{"formula": "ordered Mg0.8Cd0.2S", "sg": "P3m1, No. 156", "xc": "r2SCAN", "mean phonon frequency (Mg) [cm-1]": 257, "mean phonon frequency (Cd) [cm-1]": 101, "mean phonon frequency (S) [cm-1]": 238}
{"formula": "PtGeSe4", "sg": "C2/m", "case": "holes", "xc": "HSE06 + SOC", "Seebeck coefficient at 900 K (doping 1e+18 per cm³) [μV/K]": 479, "Seebeck coefficient at 900 K (doping 1e+19 per cm³) [μV/K]": 394, "Seebeck coefficient at 900 K (doping 1e+20 per cm³) [μV/K]": 209, "Seebeck coefficient at 900 K (doping 1e+21 per cm³) [μV/K]": 83}
{"formula": "Ba3Sn2", "sg": "P43212, No. 96", "xc": "r2SCAN", "electronic permittivity": 18.8, "ionic permittivity": 9.07, "refractive index": 4.34, "birefringence": 0.038, "reflectance below the gap": 0.391, "electronic polarisability [Å³ per formula unit]": 41.1}
{"formula": "Cu4FeGe2S7", "sg": "C2, No. 5", "xc": "r2SCAN", "mean phonon frequency (Cu) [cm-1]": 120, "mean phonon frequency (Fe) [cm-1]": 177, "mean phonon frequency (Ge) [cm-1]": 196, "mean phonon frequency (S) [cm-1]": 274}
{"formula": "Cu2FeSn3S8", "sg": "R-3m, No. 166", "case": "calculated at 600 K", "xc": "r2SCAN", "frequency below which heat is carried (50%) [cm-1]": 37, "frequency below which heat is carried (90%) [cm-1]": 112}
{"formula": "Ba2NiTeO6", "sg": "R-3m, No. 166", "experimental value": "volume 13.87 Å³/atom (diffraction)", "xc": "r2SCAN+U", "volume [Å³/atom]": 14.0}
{"formula": "C15 LaNi2", "sg": "Fd-3m, No. 227", "xc": "r2SCAN", "highest mode slope [cm-1/GPa]": 6.3, "highest mode Gruneisen parameter": 3.21, "least Gruneisen parameter of modes from 50 cm-1": 0.7, "bulk modulus [GPa]": 109}
{"formula": "K2TiSi6O15", "sg": "P-1", "case": "holes", "xc": "HSE06 + SOC", "Seebeck coefficient at 600 K (doping 1e+18 per cm³) [μV/K]": 754, "Seebeck coefficient at 600 K (doping 1e+19 per cm³) [μV/K]": 555, "Seebeck coefficient at 600 K (doping 1e+20 per cm³) [μV/K]": 356, "Seebeck coefficient at 600 K (doping 1e+21 per cm³) [μV/K]": 153}